Simulation summary

strontium bromide iodide (SrIBr) in P-3m1 / vdW-DF-cx / ΔH_f: -1.93 eV atom⁻¹
TaCu5Nd2Ba4O14 in P4/mbm / r²SCAN / ΔH_f: -2.39 eV atom⁻¹
W4Bi11LuTe4O42 in P1 / r2SCAN+U / ΔH_f: -1.71 eV atom⁻¹
alpha-PbO2-type germanium dioxide in Pbcn / GGA-PBEsol / ΔH_f: -1.71 eV atom⁻¹ [measured: GeO2 (P3121): formation enthalpy = -550 kJ/mol (298 K, thermochemical tables)]